Task: estimate the r2SCAN meta-GGA result for tetragonal BaCaBe₄N₄ [No. 125].
Answer: magnetic moment 0.0 μB/atom

Task: estimate the r2SCAN meta-GGA result for tetragonal MgZn₃Se₄ [No. 121].
Answer: magnetic moment 0.0 μB/atom

Task: estimate the r2SCAN meta-GGA result for tetragonal V₂O(PO₄).
Answer: magnetic moment 0.6 μB/atom
As measured, VP0.5O2.5 (alloy, C2/c) has a saturation moment per atom of 0.0675 μB (2 K, magnetisation).

Q: What does r2SCAN meta-GGA give for tetragonal Gd₂LuMg₂Si₃O₁₁N [No. 82] (remark: the magnetic order is undecided)?
A: The magnetic moment is 0.0 μB/atom.